First-principles data

* PbCdI4 in P2/m: MACE-MPA-0+D3(BJ) (machine-learned potential) Hill-averaged shear modulus G_H 7.26 GPa, isotropic Young's modulus in the Voigt–Reuss–Hill (VRH) scheme 18.52 GPa, Poisson's ratio (Hill) 0.276
* AlScN2 in R-3m, (10-10) facet, film thickness 4.4 Å: GGA-PBEsol valence band maximum below the vacuum level 3.35 eV
* Al12P9Sb2As in Cm: r²SCAN V/N 22.0 Å³ per atom
* rhombohedral GeSe in R3m, sheet, 2 layers: rev-vdW-DF2 (remark: doubtful) valence band maximum below the vacuum level 5.83 eV; vs measured: GeSe (orthorhombic layered, Pnma): ionisation energy = 5.48 eV (XPS)
* Ga2InAsP2 in P4mm: PBE+D4 (remark: doubtful: it includes the strain energy of another functional's geometry) formation energy -0.04 eV/atom
* germanium-I, neutral Ge_i defect, 32-site supercell, all Δμ = 0 relative to the elemental phases: SevenNet-0 (machine-learned potential) energy of formation 1.58 eV
* alpha-quartz GeO2 in P3221, (0001) surface, 19.0 Å film: r²SCAN surface energy σ 0.75 J m⁻²
* tetragonal tungsten disilicide, Ge_Si defect, substituted fraction x = 1/18: r²SCAN (remark: doubtful: it includes the strain energy of another functional's geometry) ΔE_sub 0.81 eV